First-principles data

When a 2D sheet of PtPdSe<sub>2</sub>S<sub>2</sub> (uniaxial strain of +1.5% parallel to the shortest primitive vector) is calculated with HSE06@PBE, the theoretical band gap is 2.06 eV.

When orthorhombic CsGeBr<sub>2</sub>I [Amm2] is calculated with PBE+D3, the hole mass (harmonic mean over directions) is 0.124 m_e.

We ran PBEsol on monoclinic Pb<sub>4</sub>Mg<sub>4</sub>S<sub>7</sub>Se [Cm] (under biaxial strain of -1% in the (100) plane) and found that its longest distance from Mg to its first shell of neighbours is 2.645 Å and its strain normal to the (100) plane is 1.012 %.

We ran GFN1-xTB (tight binding) on 21R-SiC [R3m] (+2.4% biaxial strain in the (0001) plane) and found that its mean electron mass is 0.58 m_e. In the lab, unstrained SiC (alpha, wurtzite, P63mc) shows an electron mass of 0.6 m_e (300 K).

We ran Tersoff (force field) on monoclinic SiGe [Cm] (at 1 gigapascals) and found that its volume is 21.0 Å³/atom.

We ran rigid-ion Morse (force field) on orthorhombic SnGeO<sub>4</sub> [Imm2] and found that its energy relative to the Cmmm order is 8.312 meV/atom.

When BaPbSn2O6 [P4/mmm] (-0.8% biaxial strain in the (001) plane) is calculated with PBE (remark: doubtful), the hole mass (harmonic mean over directions) is 1.458 m_e.

We ran r2SCAN+D3(BJ) on hexagonal close-packed lanthanum and found that its volume is 36.6 Å³/atom. Measurements on La (Fm-3m) find a volume of 37.03 Å³/atom (diffraction).

We ran PBEsol on cubic rubidium zinc fluoride ((110) plane strained biaxially by +2%, remaining dimensions unchanged) and found that its lowest optical phonon at the zone centre (negative if imaginary) is 103.3 cm⁻¹, its mean electronic relative permittivity is 2.535 and its long-wavelength refractive index (mean over directions) is 1.592. When unstrained RbZnF3 (Pm-3m) is measured, the refractive index is 1.508 (powder, at 589 nm, grain immersion).

When Ge2Si [C2/m] (at 4 GPa) is calculated with GFN1-xTB (tight binding) (remark: without LO-TO splitting), the top optical phonon is 424 cm-1.

When orthorhombic TiVP<sub>2</sub> [Imm2] (under biaxial strain of +2.4% in the (010) plane) is calculated with LDA (remark: doubtful: the smearing may have much effect on the result), the net moment is 0.00 μB/atom.

When cubic Ba<sub>3</sub>Ni<sub>4</sub>Ga<sub>4</sub> [I-43m] is calculated with PBE, the largest spin moment on one atom is 0.000 μB.

We ran PBEsol on monoclinic Nb<sub>3</sub>CN<sub>2</sub> [C2/m] and found that its density of states within about 0.4 eV of the Fermi level is 0.428 states/eV per atom.

We ran PET-MAD-S 1.6 (machine-learned potential) on Ag6GaSn [Pmm2] (+1.5% biaxial strain in the (001) plane) and found that its volume is 18.1 Å³/atom.

We ran PBE on rhombohedral InBBi<sub>2</sub> [R3m] and found that its density of states within about 0.2 eV of the Fermi level is 0.533 states/eV per atom.

We ran PET-OMAD-S+D3(BJ) (machine-learned potential) on trigonal HfZrSn<sub>2</sub>S<sub>8</sub> [P3m1] (under biaxial strain of +0.8% in the (0001) plane) and found that its energy relative to the unstrained cell is 1.255 meV/atom and its mean in-plane stress, positive in tension is 1.202 GPa.

We ran LDA on cubic FeCo<sub>2</sub>Si [Fm-3m] and found that its energy of formation is -0.38 eV/atom. Experimentally, it has a formation enthalpy of -154 kJ/mol (powder, 298 K, high-temperature direct synthesis calorimetry).

When orthorhombic Cd<sub>4</sub>Se<sub>2</sub>STe [Pmm2] (-3% [100] uniaxial strain) is calculated with r2SCAN, the mean electron mass is 0.10 m_e.

We ran PBE on monoclinic germanium carbide (GeC) [Cm] (+1.2% [010] uniaxial strain) and found that its volume is 12.9 Å³/atom.

When Mn3HgTe4 [P-43m] (at 2 GPa) is calculated with PBEsol, the volume is 29.9 Å³/atom.

We ran PET-OMat-S (machine-learned potential) on cubic copper monoselenide (CuSe) [Fm-3m] (remark: doubtful: it includes the strain energy of another functional's geometry) and found that its energy relative to the P63/mmc structure is 59.66 meV/atom.

When orthorhombic ThGa [Pnma] is calculated with PET-OMat-S (machine-learned potential), the volume is 25.9 Å³/atom. Experiment gives it a volume of 25.58 Å³/atom (diffraction).

When tetragonal YReSi [P4/nmm] (in the YMnSi lattice) is calculated with PBEsol, the density of states within about 0.2 eV of the Fermi level is 0.788 states/eV per atom.

When trigonal Sn<sub>2</sub>SbAuTe<sub>5</sub> [P3m1] (in the Ge<sub>2</sub>SbAuTe<sub>5</sub> lattice) is calculated with SCAN, the density of states within about 0.2 eV of the Fermi level is 0.510 states/eV per atom.